First-principles data

Compound, Space group, Case, Method, Result, measured
Fe₂AlB₂ MAB phase, -, "u: 6.5, double counting: fixed, bands: r2scan, kelvin: 600", "r2SCAN+DMFT at 600 K with U = 6.5 eV and a fixed double counting, paramagnetic", "DMFT gap in the paramagnetic phase 0.0 eV; maximum persistent local moment μ_loc (one Cartesian component, paramagnetic DMFT) 0.60 μ_B; max. local √⟨m_z²⟩ (DMFT) 1.73 μ_B", "Fe2AlB2 (Cmmm): band gap 0 eV (metallic, no gap)"
TiVN₂, Pmmn, -, "r2SCAN+DMFT at 600 K, paramagnetic", DMFT gap in the paramagnetic phase 0.0 eV, -
MnCoGa₆, Cmmm, "double counting: fixed, kelvin: 600", "PBEsol+DMFT at 600 K with a fixed double counting, paramagnetic", DMFT gap in the paramagnetic phase 0.0 eV; DMFT quasiparticle mass enhancement m*/mb 1.40; coefficient of the T-linear electronic heat capacity per formula unit in DMFT 7.1 mJ/(mol K²); long-time local moment from DMFT 0.40 μ_B; DMFT local moment μ_loc (instantaneous) 1.99 μ_B, -
Ti₂Co₃IrIn₂, Pn3̄m, "double counting: fixed, bands: r2scan, kelvin: 600", "r2SCAN+DMFT at 600 K with a fixed double counting, paramagnetic", "DMFT gap in the paramagnetic phase 0.0 eV; maximum persistent local moment μ_loc (one Cartesian component, paramagnetic DMFT) 0.50 μ_B; max. local √⟨m_z²⟩ (DMFT) 1.54 μ_B", -
Y6Co3Ni, Pmn21, "double counting: fixed, bands: pbesol, kelvin: 600", "PBEsol+DMFT at 600 K with a fixed double counting, paramagnetic", "DMFT gap in the paramagnetic phase 0.0 eV; DMFT quasiparticle mass enhancement m*/mb 1.20; coefficient of the T-linear electronic heat capacity per formula unit in DMFT 30.3 mJ/(mol K²); maximum persistent local moment μ_loc (one Cartesian component, paramagnetic DMFT) 0.20 μ_B; max. local √⟨m_z²⟩ (DMFT) 1.45 μ_B", -
Nb₆Mn₆ZnGaSi₄, P3, -, "r2SCAN+DMFT at 600 K with a fixed double counting, paramagnetic", "DMFT gap in the paramagnetic phase 0.0 eV; max. local √⟨m_z²⟩ (DMFT) 2.27 μ_B; maximum persistent local moment μ_loc (one Cartesian component, paramagnetic DMFT) 1.04 μ_B", -
CoPdGe, Pnma, "u: 9.7, j: 1.23, double counting: fixed, bands: pbesol, kelvin: 840", "PBEsol+DMFT at 840 K with U = 9.7 eV, J = 1.23 eV and a fixed double counting, paramagnetic", "DMFT gap in the paramagnetic phase 0.0 eV; DMFT quasiparticle mass enhancement m*/mb 1.97; coefficient of the T-linear electronic heat capacity per formula unit in DMFT 12.4 mJ/(mol K²); maximum persistent local moment μ_loc (one Cartesian component, paramagnetic DMFT) 0.65 μ_B; max. local √⟨m_z²⟩ (DMFT) 1.51 μ_B", -
Ca₂La₄Ni₃N₆, Immm, "double counting: fixed, bands: pbesol, kelvin: 600", "PBEsol+DMFT at 600 K with no U on the anions and a fixed double counting, paramagnetic", "DMFT gap in the paramagnetic phase 0.0 eV; DMFT quasiparticle mass enhancement m*/mb 1.61; coefficient of the T-linear electronic heat capacity per formula unit in DMFT 28.2 mJ/(mol K²); maximum persistent local moment μ_loc (one Cartesian component, paramagnetic DMFT) 0.33 μ_B; max. local √⟨m_z²⟩ (DMFT) 1.09 μ_B", -
V₃Mn₂Fe, P3̄m1, "double counting: fixed, bands: pbesol, kelvin: 600", "PBEsol+DMFT at 600 K with a fixed double counting, paramagnetic", "DMFT gap in the paramagnetic phase 0.0 eV; DMFT quasiparticle mass enhancement m*/mb 1.36; coefficient of the T-linear electronic heat capacity per formula unit in DMFT 17.6 mJ/(mol K²); maximum persistent local moment μ_loc (one Cartesian component, paramagnetic DMFT) 0.48 μ_B; max. local √⟨m_z²⟩ (DMFT) 1.84 μ_B", -
Mn2Ga5, P4/mbm, -, "PBEsol+DMFT at 600 K with a fixed double counting, paramagnetic", DMFT gap in the paramagnetic phase 0.0 eV; max. local √⟨m_z²⟩ (DMFT) 2.79 μ_B; long-time local moment from DMFT 2.22 μ_B, -
Sc3Hf2Co2Pd4In2Sb3, I-4m2, "double counting: fixed, bands: pbesol, kelvin: 600", "PBEsol+DMFT at 600 K with a fixed double counting, paramagnetic", "DMFT gap in the paramagnetic phase 0.0 eV; DMFT quasiparticle mass enhancement m*/mb 1.87; coefficient of the T-linear electronic heat capacity per formula unit in DMFT 54.7 mJ/(mol K²); maximum persistent local moment μ_loc (one Cartesian component, paramagnetic DMFT) 0.80 μ_B; max. local √⟨m_z²⟩ (DMFT) 1.55 μ_B", -
Ti₇MnAl₂₄, Pm3̄m, -, "PBEsol+DMFT at 600 K with a fixed double counting, paramagnetic", DMFT gap in the paramagnetic phase 0.0 eV; DMFT local moment μ_loc (instantaneous) 3.07 μ_B; long-time local moment from DMFT 2.78 μ_B, -
LaCoC, P4₂/mmc, "double counting: fixed, bands: pbesol, kelvin: 600", "PBEsol+DMFT at 600 K with a fixed double counting, paramagnetic", "DMFT gap in the paramagnetic phase 0.0 eV; DMFT quasiparticle mass enhancement m*/mb 2.50; coefficient of the T-linear electronic heat capacity per formula unit in DMFT 23.0 mJ/(mol K²); maximum persistent local moment μ_loc (one Cartesian component, paramagnetic DMFT) 0.80 μ_B; max. local √⟨m_z²⟩ (DMFT) 1.57 μ_B", -
Mn₃Pt, P6₃/mmc, -, "r2SCAN+DMFT at 600 K with a fixed double counting, paramagnetic", DMFT gap in the paramagnetic phase 0.0 eV; max. local √⟨m_z²⟩ (DMFT) 3.67 μ_B; long-time local moment from DMFT 3.49 μ_B, "Mn3Pt (cubic L1_2, Pm-3m): band gap 0 eV (metallic, no gap)"
Ti2MnCu, Fm-3m, "double counting: fixed, bands: pbesol, kelvin: 600", "PBEsol+DMFT at 600 K with a fixed double counting, paramagnetic", "DMFT gap in the paramagnetic phase 0.0 eV; DMFT quasiparticle mass enhancement m*/mb 1.17; coefficient of the T-linear electronic heat capacity per formula unit in DMFT 10.7 mJ/(mol K²); maximum persistent local moment μ_loc (one Cartesian component, paramagnetic DMFT) 0.17 μ_B; max. local √⟨m_z²⟩ (DMFT) 1.86 μ_B", -
Ni2Pd7Te, C2/m, "double counting: fixed, bands: pbesol, kelvin: 600", "PBEsol+DMFT at 600 K with a fixed double counting, paramagnetic", "DMFT gap in the paramagnetic phase 0.0 eV; DMFT quasiparticle mass enhancement m*/mb 1.60; coefficient of the T-linear electronic heat capacity per formula unit in DMFT 32.2 mJ/(mol K²); maximum persistent local moment μ_loc (one Cartesian component, paramagnetic DMFT) 0.90 μ_B; max. local √⟨m_z²⟩ (DMFT) 1.05 μ_B", -